Calculations on Ag2Cd3SiSe6 (Cc) with r2SCAN+rVV10 yield an elastic shear modulus of 16 GPa and a modulus of elasticity in tension of 43 GPa. Calculations on Li3Rh (P63/mmc) with HSE06, intrinsic part, bands filled at 300 K yield a σSH (HSE06) of 327 ħ/e S/cm and a σSH (HSE06, spin ∥ spin current) of 24 ħ/e S/cm. With HSE06 hybrid DFT, we obtain for Cs2Pb2O3 (Pnna) a net spin moment of 0.00 μB per atom. Calculations on Ti4V4Fe15Si9 (R3m) with r2SCAN meta-GGA yield an elastic shear modulus of 160 GPa and a modulus of elasticity in tension of 398 GPa. With r2SCAN+rVV10, we obtain for Tl4Si2Te5Se (P21) an elastic shear modulus of 7 GPa and a modulus of elasticity in tension of 20 GPa. Calculations on aluminium monosulfide (AlS) (P2/m) with HSE06 hybrid DFT yield a calculated energy band gap of 2.56 eV. With r2SCAN meta-GGA, we obtain for BaS8 (C2) an E_form of -0.48 eV per atom. With r2SCAN meta-GGA, we obtain for RbBa3Ca12Nb16O48 (Pmmm) a compression modulus of 185 GPa. Calculations on MgBe3Te4 (Pmn21) (carriers: holes) with PBEsol, with the gap widened to HSE06's yield a high-frequency dielectric constant with the band gap corrected to the HSE06 value of 6.3 and a static dielectric constant with the band gap corrected to the HSE06 value of 8.1. Calculations on ZnMn3O7 (P63) with r2SCAN meta-GGA yield a cell volume per atom of 10.4 Å³ per atom. With r2SCAN meta-GGA, we obtain for SrGa5Si (P4/mmm) a cell volume per atom of 22.6 Å³ per atom. With r2SCAN+U, we obtain for GaCrTeO6 (P42nm) a calculated Eg^dir of 2.44 eV. With HSE06+D3, we obtain for BSF (P63mc) (remark: without LO-TO splitting) a highest-frequency Γ mode without LO–TO splitting of 1321 cm⁻¹. Calculations on Gd3Y13O24 (P1) with r2SCAN meta-GGA yield a compression modulus of 147 GPa. With r2SCAN meta-GGA, we obtain for CuIrO2 (R-3m) a net spin moment of 0.00 μB per atom. With r2SCAN meta-GGA, we obtain for LiAl3 (114) (I4/mmm) a surface energy of 0.86 J/m2. Calculations on Ag2AuSn5P6 (I-42m) with r2SCANh yield a cell volume per atom of 23.0 Å³ per atom. Calculations on ScGaTi2Sn2Nb2O16 (P2) with r2SCAN with the gap of HSE06, with independent particles yield a k (film, λ = 193 nm) of 1.21 and a n (film, λ = 193 nm) of 2.34. With r2SCAN meta-GGA, we obtain for Sr6Ca2YO9 (P-31m) (spin-orbit: if heavy) a r2SCAN resistivity of a square wire of width 8 nm at 300 K, including any spin-orbit correction of 78.9 uOhm cm. With r2SCAN+rVV10, we obtain for trifluorosulfonium tetrafluoroborate ((SF3)(BF4)) (P23) an elastic shear modulus of 3 GPa and a modulus of elasticity in tension of 7 GPa. With r2SCAN with the gap of HSE06, with independent particles, we obtain for RhIrSb2S2 (P21) a k (film, λ = 365 nm) of 2.24 and a n (film, λ = 365 nm) of 3.93. With r2SCAN meta-GGA, we obtain for titanium nickelide (TiNi) (Fd-3m) (no spin) a cell volume per atom of 13.5 Å³ per atom. In the lab, TiNi (P21/m) shows a volume of 13.73 Å³/atom (diffraction). With r2SCAN meta-GGA, we obtain for ZnSnTeO6 (P42nm) (temperature: 300) a phonon thermal conductivity along the c axis at 300 K from r2SCAN Boltzmann transport calculations of 14.69 W/mK. Calculations on BaCdTi2O6 (Fm-3m) with HSE06 hybrid DFT yield a calculated Eg^dir of 1.91 eV, a calculated band gap with SOC of 1.87 eV, a calculated density of 6.14 g/cc and an energy above the lowest-energy combination of other phases of 128 meV atom⁻¹. Calculations on the (20-21) surface of CaPb5 (P-3m1) with r2SCAN meta-GGA yield a WF of 3.68 eV. With r2SCAN+rVV10, we obtain for AgZn2AlSe4 (110) (I-4) a surface energy of 0.74 J/m2. Calculations on Y2ThRu6 (C2/c) with r2SCAN meta-GGA yield an energy above the lowest-energy combination of other phases of 23 meV atom⁻¹. With r2SCAN+U, we obtain for Li11NiV3O10F5 (C2) a calculated density of 3.56 g/cc and an energy above the lowest-energy combination of other phases of 39 meV atom⁻¹. Calculations on Pt3S2 (R-3m) with r2SCAN+rVV10 yield a hyperbolic bandwidth of 0.56 eV, a C* value in CIELAB colour space of 4, a lightness L* of 78, a CIE a* of -1, a CIELAB b* of 4 and a minimum ħω_p over polarizations of 1.93 eV. With r2SCAN meta-GGA, we obtain for CaHf(BO3)2 (R-3) a net spin moment of 0.00 μB per atom. Calculations on Rb8In27Sb19 (R3m) with r2SCAN+rVV10 yield an a-axis lattice thermal conductivity at 300 K (r2SCAN, phonon BTE) of 0.68 W/mK, a κ_lat,b (300 K, BTE, r2SCAN) of 0.68 W/mK, a phonon thermal conductivity along the c axis at 300 K from r2SCAN Boltzmann transport calculations of 0.64 W/mK, a r2SCAN BTE mean free path Λ50 at 50% thermal conductivity accumulation at 300 K of 37.4 nm, an isotope-pure κph at T = 300 K, averaged over directions (BTE, r2SCAN) of 0.66 W/mK and a τ_4ph⁻¹/τ_tot⁻¹ for heat-carrying modes (r2SCAN-BTE, T = 300 K) of 16.1 %. With r2SCAN+rVV10, we obtain for Tl2SmCl5 (Pnma) a maximum acousto-optic figure of merit M2 for longitudinal waves of 51.25 10⁻¹⁵ s³/kg, a Brillouin figure (n⁷p²/ρv)_max of 627.9 10⁻⁹ m² s/kg, an orientation-averaged dn/dp of 36.50 10⁻³ per GPa and a maximum stress-optic coefficient of 13.1 per TPa.